Benchmark for CaPd2Ge2 (I4/mmm)

Debye temperature. Calculations give 258.3 K with DFT (PBEsol), 255.5 K with PET-OMAD-S (machine-learned potential) and 264 K with r2SCAN meta-GGA. In the lab it is 259 K (ThCr2Si2-type tetragonal, single crystal, calorimetric, low-temperature heat capacity).

Electron-phonon coupling. Calculations give 0.567 with DFT (PBEsol) and 0.6 with r2SCAN meta-GGA. Experiment gives 0.51 (by McMillan's formula, inverted McMillan formula from Tc and the Debye temperature).

Superconducting temperature. Calculations give 1.9 K with r2SCAN, by McMillan's formula, 1.7 K with r2SCAN meta-GGA and 2 K with r2SCAN, by Allen and Dynes formula. Measurements give 1.69 K (from the heat capacity, on a single crystal).